DFT results

With DFT (LDA), we obtain for Ti2LaKO6 (Amm2, #38) (at 4 GPa) an atomic volume of 11.3 A^3/atom. With PET-OMat-S (machine-learned potential), we obtain for Ti4HfC2N3 (R3m, #160) an atomic volume of 10.3 A^3/atom. With r²SCAN+D3(BJ), we obtain for Ga2SeS (R3m, #160) an atomic volume of 22.9 A^3/atom. Calculations on cubic boron monoarsenide (F-43m, #216) (-0.5% biaxial strain in the (001) plane) with SevenNet-l3i5 (machine-learned potential) yield an atomic volume of 13.9 A^3/atom. When unstrained BAs (F-43m) is measured, the volume is 13.63 Å³/atom (diffraction). With DFT (r2SCAN), we obtain for Y2CuGa8 (P4/mmm) (+0.5% uniaxial strain along [100]) an atomic volume of 18.4 A^3/atom. With PET-OMAD-S+D3(BJ) (machine-learned potential), we obtain for Si2O3H2 (R-3) (-1.2% uniaxial strain along [0001]) an atomic volume of 11.5 A^3/atom. As measured, unstrained Si2O3H2 (R-3) has a volume of 12.80 Å³/atom (29 K, diffraction). With DFT (LDA), we obtain for CuAu-ordered Ga2AsSb (-1.2% biaxial strain in the (001) plane) an atomic volume of 24.6 A^3/atom. Calculations on Mn2DyCP (Cmcm, #63) with DFT-PBE yield an atomic volume of 13.0 A^3/atom. With DFT-PBEsol, we obtain for CsCl-type CoSi (Pm-3m) an atomic volume of 10.5 A^3/atom. Calculations on LiNi2Sn (Fm-3m) with PET-OMAD-S (machine-learned potential) yield an atomic volume of 12.9 A^3/atom. As measured, it has a volume of 13.25 Å³/atom (diffraction). Calculations on In2Ga3PAs4 (R3m) with DFT-PBEsol yield an atomic volume of 24.3 A^3/atom. With DFT-PBE, we obtain for Si3C2Ge (Pm, #6) an atomic volume of 13.5 A^3/atom. Calculations on SrZnPF (P4/nmm) with TPSS yield an atomic volume of 18.3 A^3/atom. In experiments on SrZnPF (P4/nmm), the volume is 18.31 Å³/atom (diffraction). Calculations on LaB2C2 (P4/mbm) (+0.5% uniaxial strain along [110]) with DFT-PBEsol yield an atomic volume of 11.4 A^3/atom. Measurements on unstrained LaB2C2 (P4/mbm) find a volume of 11.55 Å³/atom (diffraction). With Stillinger-Weber (force field), we obtain for Cd3HgS3Se (Pm) (+3% uniaxial strain along [001]) an atomic volume of 26.0 A^3/atom. With CHGNet 0.3.0 (machine-learned potential), we obtain for Ga2InN3 (I-4m2, #119) (-2% biaxial strain in the (001) plane) an atomic volume of 12.8 A^3/atom. With r²SCAN+rVV10, we obtain for MoNbSe4 (P-6m2, #187) an atomic volume of 21.6 A^3/atom. Calculations on rock-salt LiCl (Fm-3m) (-2% biaxial strain in the (110) plane) with DFT-PBEsol yield an atomic volume of 15.7 A^3/atom. When unstrained LiCl (Fm-3m) is measured, the volume is 17.00 Å³/atom (diffraction). With PET-OMAD-S (machine-learned potential), we obtain for CuZr2 (C2/m) (-2.4% biaxial strain in the (010) plane) an atomic volume of 18.4 A^3/atom. As measured, unstrained CuZr2 (I4/mmm) has a volume of 19.33 Å³/atom (diffraction). With PET-OMAD-S (machine-learned potential), we obtain for KRbH4N2 (Pm, #6) (-0.75% uniaxial strain along [100]) an atomic volume of 13.8 A^3/atom. With DFT-PBEsol, we obtain for Sb3AsSe3 (R3m) an atomic volume of 29.2 A^3/atom. With PET-OMAD-S (machine-learned potential), we obtain for Pb4Te2SeS (Cm, #8) an atomic volume of 29.6 A^3/atom. Calculations on AuCuClI (Pmm2, #25) with MACE-MPA-0+D3(BJ) (machine-learned potential) yield an atomic volume of 26.0 A^3/atom. Calculations on Bi2PbCd (P-4m2, #115) with DFT-PBEsol yield an atomic volume of 29.2 A^3/atom.